DFT results

| compound | symmetry | case | experiment | method | remark | result |
|---|---|---|---|---|---|---|
| beta-cobalt aluminide | - | Ga_Al, 1 out of 16 | - | DFT-PBEsol | - | energy of substitution 0.6 eV |
| φ-AgIn2 | I4/mcm | - | band gap = 0 eV (C16, a metal, no gap) | PW91 | - | calculated band gap 0.0 eV |
| ordered Hf0.5Ti0.5N | P2/m | - | - | DFT-r2SCAN | - | mean density of states in a window of roughly ±0.4 eV centred on EF 0.397 states/eV per atom |
| As2SeS2 | Cm | - | - | PBE+D4 | - | hole effective mass mh* harmonically averaged over directions 0.282 m_e; maximum zone-centre phonon frequency ω_max of the modelled cell 325.8 cm⁻¹ |
| SnPtSe2S2 | - | nanosheet | - | TPSS | - | VBM depth below vacuum 5.5 eV |
| TiTa | Cmmm | (010) face, 9.2 Å slab | - | RPBE | - | mean density of states in a window of roughly ±0.2 eV centred on EF 1.777 states/eV per atom |
| Nb6B3C | Amm2 | - | - | DFT-PBEsol | - | volume 12 Å³/atom |
| Fe6Co4NiPt | C2/m | - | - | DFT-r2SCAN | doubtful: it includes the strain energy of another functional's geometry | E_form -0.2 eV atom⁻¹ |
| ordered Mg0.5Zn0.5O | Cm | (010) face, 5.0 Å slab | - | DFT-PBE | - | electron affinity 3.5 eV |
| r-boron nitride | R3m | nanosheet, 1 layer thick | BN (cubic, F-43m): electron affinity = -0.3 eV | DFT (LDA) | - | electron affinity 1.5 eV |
| rutile titanium dioxide | - | - | smallest direct gap = 3.2 eV (rutile) | PW91 | - | calculated direct band gap 1.802 eV |
| RuAl2 | P4/mmm | Ge_Al, 1 out of 16 | - | DFT-PBEsol | - | lattice constant a 4.182 Å; lattice constant c 2.837 Å; mean dopant-site bond length (CN = 10) 2.761 Å; relative change in volume per atom -0.020 % |
| 3R-gallium selenide | - | - | band gap = 2.0 eV | optB88-vdW | - | calculated band gap 0.9 eV |
| ScZnAlO4 | R3m | (11-20) face, 4.8 Å slab | - | DFT (LDA) | - | surface energy γ 1.6 J m⁻² |
| GaAl2 | - | (001) film, about 9 Å thick ({111} on the underlying cubic axes), with Sn for the outermost Al | - | DFT-PBE | - | mean NN distance 2.827 Å; z_max − z_min of the atomic positions 10.23 Å; shortest interatomic distance between a substituted site and the remainder of the film 2.850 Å |
| VNiP | F-43m | (110) surface, 3.8 Å film | - | PET-OMat-S (machine-learned potential) | - | surface energy γ 1.4 J m⁻² |
| rhombohedral indium oxide | - | (0001) face, 12.1 Å slab | - | DFT-PBE | - | surface energy γ 1.1 J m⁻² |
| hexagonal WSi2 | P6222 | (0001) surface, 4.4 Å film | WSi2 (I4/mmm): work function = 4.7 eV (approximate mid-value of reported values) | DFT-PBEsol | - | workfunction 4.5 eV |
| TiTa2NbC4 | P2/m | - | - | DFT-PBE | - | E_form -0.7 eV atom⁻¹ |
| CeNiAs | P6_3/mmc | - | - | DFT-PBEsol | - | E_form -1.0 eV atom⁻¹ |
| Pd2Si (palladium silicide) | Fm-3m | Au_Pd, 1 out of 16 | - | DFT-PBEsol | doubtful: the average over energy may be far from the value at the Fermi level itself, and can even change the other way | mean density of states in a window of roughly ±0.4 eV centred on EF 0.469 states/eV per atom |
| LiHg3 | P6_3/mmc | at a (0001) biaxial strain of +1.2% | - | DFT-PBE | - | mean density of states in a window of roughly ±0.4 eV centred on EF 0.290 states/eV per atom |
| Pb2CGe | P-4m2 | - | - | rSCAN | - | mean density of states in a window of roughly ±0.4 eV centred on EF 0.324 states/eV per atom |
| TiNbMo2 | Imm2 | - | - | MACE-MPA-0 (machine-learned potential) | - | E_form -0.1 eV atom⁻¹ |